Calculated properties

Calculations on the (0001) surface of WRu3 (space group P63/mmc) (6.5 Å film) with DFT-LDA yield an electron work function of 4.92 eV. Calculations on the (100) face of HfCoNiSi2 (space group No. 119) (5.6 Å thick) with DFT (PBE) yield an electron work function of 4.57 eV. Calculations on the (10-10) face of MnZnTe2 (space group No. 164) (7.1 Å thick) with DFT (PBE) yield an electron work function of 4.79 eV. As measured, the (0001) surface of Ru (P63/mmc) has a work function of 5.4 eV ((0001) face). With DFT (PBEsol), we obtain for the (0001) face of ruthenium (4.2 Å thick) an electron work function of 5.15 eV. As measured, IrSi (Pnma) has a work function of 5.08 eV (photoemission in UHV). Calculations on the (100) face of MnP-type iridium monosilicide (8.3 Å thick) with DFT (PBEsol) yield an electron work function of 5.08 eV. Measurements on C (P63/mmc) find a work function of 4.8 eV (film, 7 layers, Kelvin probe force microscopy in ultra-high vacuum). With DFT (PBE), we obtain for a two-dimensional crystal of carbon (space group No. 166) (2-layer-thick film) (remark: doubtful) an electron work function of 4.32 eV. With DFT (PBEsol), we obtain for the (110) surface of MnFe (space group Pm-3m) (5.9 Å film) an electron work function of 5.01 eV. With DFT (PBE), we obtain for the (100) surface of FeTeS (space group Pmn21) (9.0 Å film) (remark: doubtful) an electron work function of 4.81 eV. Experiment gives NiSi (Pnma) a work function of 4.82 eV. With r2SCAN meta-GGA, we obtain for the (001) face of nickel monosilicide (space group No. 59) (4.7 Å thick) an electron work function of 4.48 eV. Calculations on the (010) surface of TiNiGe (space group Pnma) (3.8 Å film) with DFT (PBE) yield an electron work function of 4.37 eV. With DFT (PBEsol), we obtain for the (100) face of Ni2Al5 (space group No. 12) (4.4 Å thick) an electron work function of 4.37 eV. Calculations on a two-dimensional crystal of MoReSe4 (space group No. 8) (2-layer-thick film) with optB88-vdW yield an electron work function of 4.25 eV. Calculations on the (010) surface of Mo2AsP (space group Pmc21) (6.4 Å film) with DFT (PBE) yield an electron work function of 3.44 eV. Calculations on a (110)-oriented slab of iron rhodium (~11 Å thick) with DFT (PBE) yield an electron work function of 4.76 eV. With DFT (PBE), we obtain for the (11-20) face of RuCoAl4 (space group No. 166) (8.1 Å thick) an electron work function of 4.42 eV. Calculations on a two-dimensional crystal of TaWS4 (space group No. 51) (4-layer-thick film) with optB88-vdW yield an electron work function of 6.10 eV. Calculations on the (010) face of MnP-type chromium phosphide (space group No. 62) (9.1 Å thick) with DFT (PBEsol) (remark: doubtful) yield an electron work function of 4.57 eV. Calculations on the (11-20) face of WTiC2 (space group No. 187) (7.2 Å thick) with DFT (PBE) yield an electron work function of 4.25 eV. Calculations on the (11-20) face of NiFe (space group No. 187) (6.2 Å thick) with DFT (PBEsol) yield an electron work function of 4.37 eV. Calculations on the (10-10) face of Mg2CdO3 (space group No. 164) (7.9 Å thick) with DFT-LDA yield an electron work function of 3.93 eV. In experiments on SnSe (Pnma), the work function is 3.9 eV. With WC, we obtain for the (110) surface of rock-salt SnSe (space group Fm-3m) (10.5 Å film) an electron work function of 4.04 eV. With r2SCAN meta-GGA, we obtain for the (100) face of Zr2N (space group No. 136) (13.4 Å thick) an electron work function of 3.41 eV. Calculations on the (11-20) face of NbTaC (space group No. 156) (4.7 Å thick) with DFT-LDA yield an electron work function of 3.80 eV. Calculations on the (110) face of CsCl-type YCu (7.4 Å thick) with DFT (PBE) yield an electron work function of 3.22 eV. Calculations on the (010) face of TiIrO4 (space group No. 65) (9.8 Å thick) with DFT (PBE) yield an electron work function of 5.86 eV. In the lab, Fe (Im-3m) shows a work function of 4.81 eV ((111) face). Calculations on the (111) face of iron (space group No. 225) (15.7 Å thick) with DFT-LDA (remark: doubtful) yield an electron work function of 5.49 eV. With DFT (PBEsol), we obtain for a two-dimensional crystal of IrRhAs2I2 (remark: doubtful) an electron work function of 4.59 eV. With DFT (PBEsol), we obtain for a (001)-oriented slab of MgAg2 (~10 Å slab cut parallel to {0001} of the hexagonal parent structure, with Sn occupying the outermost Ag sites) an electron work function of 3.86 eV. Calculations on the (001) surface of rock-salt SnP (space group Fm-3m) (11.2 Å film) with revPBE yield an electron work function of 4.37 eV. With DFT (PBEsol), we obtain for the (11-20) face of TiMoC2 (space group No. 166) (9.1 Å thick) an electron work function of 4.15 eV. With revTPSS, we obtain for the (0001) face of aluminum phosphide (space group No. 166) (19.7 Å thick) an electron work function of 4.69 eV. Experiment gives VN (Fm-3m) a work function of 3.56 eV. With RPBE, we obtain for the (11-20) face of WC-type vanadium nitride (6.9 Å thick) an electron work function of 3.96 eV.